{"compound": "blue gold (AuIn₂)", "system": "ε_biax = -3% in the (001) plane", "method": "PBEsol", "volume per atom [Å³/atom]": 23, "experiment": "unstrained AuIn2 (Fm-3m): volume 22.91 Å³/atom (diffraction)"}
{"compound": "NiCu2Ag", "space_group": "P4/mmm", "method": "LDA", "frequency of the lowest Γ-point optical mode (negative values denote imaginary frequencies) [cm-1]": 135.2}
{"compound": "Ge2Si", "space_group": "I41/amd", "system": "+3% biaxial strain in the (001) plane", "method": "optB86b-vdW", "E_strained − E_unstrained [meV/atom]": 15.53, "mean in-plane stress (negative in compression) [GPa]": 3.517}
{"compound": "NRuTa", "space_group": "#129", "method": "PET-OMAD-S (machine-learned potential)", "remark": "without LO-TO splitting", "top zone-centre optical mode [cm-1]": 588}
{"compound": "AlBN2", "space_group": "P3m1", "method": "PBEsol", "volume per atom [Å³/atom]": 8}
{"compound": "VW2MoC4", "space_group": "Pmm2", "method": "PBE", "average DOS within approximately ±0.2 eV of the Fermi level [states/eV per atom]": 0.408}
{"compound": "ordered CaTe₀.₂₅Se₀.₇₅", "space_group": "#221", "method": "PBEsol", "B0 [GPa]": 48}
{"compound": "Ge₂RuW", "space_group": "#225", "method": "PBE", "elastic constant C44 [GPa]": 25.75, "Poisson's ratio (Voigt–Reuss–Hill average)": 0.409, "speed of sound (longitudinal, polycrystalline) [km/s]": 4.596, "transverse acoustic velocity vT in polycrystalline form [km/s]": 1.801, "Debye temperature derived from elastic moduli [K]": 247.6}